Calculated properties

PbS₃Sn₂ (#71) by r²SCAN => computed energy gap 0.00 eV
AlBAsSb (Pmm2), +4.5% uniaxial strain along [001] by HSE12 => computed energy gap 0.00 eV
cubic Cl₃CsHg by HSE06 (remark: doubtful) => computed energy gap 0.65 eV
Ti3W3Si4 (Amm2) by HISS => computed energy gap 0.00 eV
AsIRa₂ (#166), ε_[112̄0] = -1%, uniaxial by DD-r2SCANH => computed energy gap 2.42 eV
chalcopyrite zinc germanium arsenide (#122), +2.4% (110) biaxial strain by r2SCAN+D3(BJ) => computed energy gap 0.36 eV [observed: unstrained ZnGeAs2 (chalcopyrite, I-42d): band gap 1.15 eV (at Γ)]
ordered In₀.₆₂₅Al₀.₃₇₅Sb (#8) by r²SCAN => computed energy gap 0.67 eV
As₂MnRhSr (#22) by HSE06 (remark: doubtful: it relaxed to a cell whose proportions differ from the given one's by over 8%) => computed energy gap 0.00 eV
AcBr2I (Cmcm) by r²SCAN => computed energy gap 3.33 eV
stannite CuGaSe₄Zn₂ (#121) by GW (G0W0@r2SCAN) => computed energy gap 1.53 eV
B₄Ti₃Zn (#47) by r2SCAN-L => computed energy gap 0.00 eV
ordered Sr₀.₅Ca₀.₅O (#166) by DD-RSH-CAM => computed energy gap 6.44 eV
Mg₂SSe₄Zn₃ (#160), +1.6% (101̄0) biaxial strain by PBE0 => computed energy gap 3.12 eV
InSbSeTe₂ (#12) by BEEF-vdW => computed energy gap 0.15 eV
KBiSe2 (R3m), at 1.5 GPa by DD-RSH-CAM => computed energy gap 1.74 eV [observed: KBiSe2 (R-3m) at ambient pressure: band gap 1.09 eV (powder, diffuse reflectance)]
Al₂Ga₂InSb₅ (#160) by TASK => computed energy gap 0.79 eV
In4As2PSb (I-4) by HSE06 => computed energy gap 0.44 eV
B₂Rh₂Sr (#70) by LAK => computed energy gap 0.00 eV
AgPd (#70) by HSE06 => computed energy gap 0.00 eV
Ag₂BeSnTe₄ (#121) by HSE06 (remark: doubtful) => computed energy gap 0.36 eV
SbN9 (R-3), at 8 GPa by ωB97X => computed energy gap 7.09 eV
cadmium diarsenide (CdAs₂) (#98) by HSEsol => computed energy gap 0.87 eV [observed: band gap 1.0 eV (approximate value, crystalline)]
Al₄AsGaSb₄ (#160), +1.5% (0001) biaxial strain by r²SCAN (remark: doubtful: the gap is so narrow that the bands may be crossed or inverted) => computed energy gap 0.08 eV
HfS2BrCl (P1) by HISS => computed energy gap 3.03 eV
MoNiTi₂ (#123) by WC => computed energy gap 0.00 eV
Ca2Li2SeTeF2 (P4mm) by vdW-DF3-opt2 => computed energy gap 2.13 eV
MgAg2GeS4 (P-42m), on the lattice of MgAg2SnS4 by PBEsol => computed energy gap 0.43 eV
CuPt₂Zr (#139), at the lattice parameters of TiPt₂Cu by HSE06 => computed energy gap 0.00 eV
H4NF (P-43m) by GW (G0W0@PBEsol) => computed energy gap 9.96 eV
Sc3Cu2Zn3 (P-62m), on the lattice of Sc3Pd2Zn3 by HSE12s => computed energy gap 0.00 eV
Ca₂InPt (#123) by LDA (VWN) => computed energy gap 0.00 eV
PdSn (#194) by HISS => computed energy gap 0.00 eV [observed: PdSn (B31, Pnma): band gap 0 eV (a metal, no gap)]